Computed values

[r2SCAN+U] Ba4ZnPu3O12 [P-1]: magnetization = 0.15 T
[r2SCAN meta-GGA] zinc aluminum fluoride ZnAlF₆ [R-3]: imaginary part of the dielectric constant due to interband transitions at 0.5 eV = 16, imaginary part of the dielectric constant due to interband transitions at 0.75 eV = 12, imaginary part of the dielectric constant due to interband transitions at 1 eV = 5.3, imaginary part of the dielectric constant due to interband transitions at 1.25 eV = 3.7, imaginary part of the dielectric constant due to interband transitions at 1.5 eV = 1.8, imaginary part of the dielectric constant due to interband transitions at 2 eV = 0.96
[HSE06 hybrid DFT] Ba₂Nb₆O₁₅(TeO₃)₂ [C2/m]: calculated E_g^dir = 3.73 eV, bandgap calculated with spin–orbit coupling (SOC) = 3.68 eV, calculated minimum vertical band gap in the presence of SOC = 3.73 eV
[r2SCAN meta-GGA] sodium silver cadmium sulfide NaAgCdS₂ [P3m1]: shortest Ag–S bond length = 2.50 angstrom, shortest Cd–S bond length = 2.59 angstrom, shortest Na–S bond length = 2.94 angstrom
[r2SCAN shifted to the HSE06 gap] silver zinc oxide Ag₂ZnO₂ [P4₃2₁2]: calculated absorption onset energy minus bandgap = 0.97 eV, direct absorption onset at α = 10 μm⁻¹ = 2.90 eV, linear absorption coefficient (direct transitions, 589 nm) = 0.59 per μm, ideal solar cell efficiency for a 0.5 μm thick absorber with direct absorption only = 12.1 %
[r2SCAN meta-GGA] barium gold gallium germanide Ba₂Au₄GaGe₃ [P-4m2]: shortest Au–Ge bond length = 2.65 angstrom, shortest Au–Ga bond length = 2.66 angstrom, shortest Ba–Au bond length = 3.51 angstrom
[HSE06 hybrid DFT] rubidium gold thallium phosphide RbAu₄TlP₂ [I-4]: calculated E_gap = 1.37 eV
[r2SCAN+U] copper nickel fluoride CuNiF₄ [P2₁/c]: m_h* (7° from c*) = 4.5 m₀, b-axis hole mass m_h,b = 7.6 m₀, effective mass of holes at 7° to the a-axis = 8.6 m₀
[r2SCAN meta-GGA] ScZrAl₂ intermetallic [Amm2]: partial DOS of Sc 3d states at E_F per eV and Sc atom = 1.00, partial DOS of Zr 4d states at E_F per eV and Zr atom = 1.13, partial DOS of Al 3p states at E_F per eV and Al atom = 0.23
[r2SCAN+rVV10] β-gallium(II) sulfide: elastic constant C11 = 125 GPa, elastic constant C12 = 34.3 GPa, elastic constant C13 = 11.1 GPa, elastic constant C33 = 31.9 GPa, elastic constant C44 = 9.5 GPa [measured: C11 = 157 GPa (β, single crystal, Brillouin scattering), C12 = 33.4 GPa (Brillouin scattering by Polian et al.), C13 = 15 GPa (295 K, ultrasound), C33 = 38 GPa (Brillouin scattering by Polian et al.), C44 = 9.96 GPa]
[r2SCAN+rVV10] bismuth uranium sulfide BiUS₄ [P2/m]: magnetic moment = 0.00 μ_B/atom
[r2SCAN meta-GGA] strontium lanthanum rhodium oxide SrLa₂RhO₆ [P2₁/c]: mean local plus induced spin moment per Rh atom = 1 μ_B
[r2SCAN+rVV10] CrGeOS [Amm2]: ρλ figure of merit along the worst transport axis = 882 ×10⁻¹⁶ Ω m²
[r2SCAN meta-GGA] rubidium copper fluoride RbCuF₄ [P2₁/c]: r²SCAN bandgap excluding SOC = 1.01 eV
[r2SCAN+rVV10] cobalt vanadium telluride Co₂VTe₃ [P2₁/m]: D(E_F) with spin-orbit interaction = 0.39 per eV per atom
[HSE06 hybrid DFT] potassium cerium actinium selenide K₃CeAc₂Se₆ [C2/m]: calculated E_g^dir = 3.33 eV
[r2SCAN meta-GGA] LaCe3Ac4N8 [R-3m]: DOS at E_F = 0.64 per eV per atom
[r2SCAN meta-GGA] BaWTeO₅F₂ [P2₁/c]: elastic constant C46 = -2.2 GPa
[r2SCAN + spin-orbit coupling] Ca₃Y₂Si₃O₁₂ [Ia-3d]: magnitude of the valence-band spin splitting = 0.00 meV, coefficient α of the SOC-induced valence-band spin splitting = 0.00 eV Å, conduction-band spin splitting = 0.00 meV, conduction-band spin-splitting coefficient α = 0.00 eV Å
[r2SCAN+U shifted to the HSE06 gap] V2O4(OH) [C2/m]: long-wavelength limit of the optical refractive index n_∞ = 2.19, electronic dielectric constant = 4.82, real refractive index (589 nm) = 2.60, birefringence Δn at long wavelengths = 0.251, refractive-index anisotropy at 589 nm = 1.163, direct absorption onset at α = 1 μm⁻¹ = 1.81 eV
[r2SCAN meta-GGA] lanthanum rhodium boride LaRh₄B₄ [P4₂/n]: DOS at E_F = 0.28 per eV per atom
[HSE06 hybrid DFT] rubidium tantalum bromide RbTaBr₆ [F-43m]: calculated E_g^dir = 2.78 eV, bandgap calculated with spin–orbit coupling (SOC) = 2.60 eV, calculated minimum vertical band gap in the presence of SOC = 2.60 eV
[r2SCAN meta-GGA] Ba₂Pd₁₂Sn₇ intermetallic [P-3]: ρλ figure of merit along the worst transport axis = 27.7 ×10⁻¹⁶ Ω m²
[r2SCAN+U] Ce₂Ta₂O₇Cl₂ [C2/m]: shear modulus = 60.5 GPa, Young's modulus of elasticity = 158 GPa, negative ratio of transverse to axial strain = 0.30, density ρ = 7.05 g/cm3, bulk modulus = 128 GPa, universal anisotropy index A^U = 0.91
[r2SCAN meta-GGA] Ca3Pd4P4 [Pmmm]: plasma energy ħω_p = 3.12 eV, root-mean-square Fermi velocity = 4.90 ×10⁵ m/s, ρλ = 26.0 ×10⁻¹⁶ Ω m², plasma frequency along the direction where it is lowest = 2.75 eV, maximum plasma energy ħω_p = 3.68 eV, ρ × λ (best axis) = 18.9 ×10⁻¹⁶ Ω m²
[r2SCAN meta-GGA] lanthanum rhodium boride LaRh₂B₂ [I4/mmm]: atomic volume = 15.3 Å³/atom
[r2SCAN meta-GGA] strontium magnesium aluminum germanide SrMgAl₂Ge₂ [P-3m1]: per-atom electron population of the occupied Al(3p) states = 2.2, DOS-weighted average of E − E_F over occupied Al 3p states = -4.48 eV, per-atom electron population of the occupied Ge(4s) states = 1.5, DOS-weighted average of E − E_F over occupied Ge 4s states = -8.71 eV, per-atom electron population of the occupied Ge(4p) states = 3.4, DOS-weighted average of E − E_F over occupied Ge 4p states = -3.37 eV
[r2SCAN+rVV10] mercury vanadium oxide HgVO₃ [P-1]: electron effective mass at 4° from [01−1] = 0.84 m₀, effective electron mass at 26° to the b* axis = 3.8 m₀, effective mass of conduction electrons along a direction inclined 4° to the reciprocal lattice vector a* = 9.6 m₀
[r2SCAN meta-GGA] Sr₆Rh₂Pt intermetallic [P-31m]: imaginary part of the dielectric constant due to interband transitions at 0.5 eV = 28, imaginary part of the dielectric constant due to interband transitions at 0.75 eV = 24, imaginary part of the dielectric constant due to interband transitions at 1 eV = 26, imaginary part of the dielectric constant due to interband transitions at 1.25 eV = 19, imaginary part of the dielectric constant due to interband transitions at 1.5 eV = 16, imaginary part of the dielectric constant due to interband transitions at 2 eV = 9.2
[r2SCAN meta-GGA] Cr9FeB6 [I4/m]: E_form = -0.28 eV atom⁻¹
[r2SCAN meta-GGA] La2Mn2Cu15 [R-3m]: magnetic moment = 0.00 μ_B/atom
[r2SCAN+U] lithium nickel tantalum oxide Li₄NiTaO₆ [C2]: E_form = -2.33 eV atom⁻¹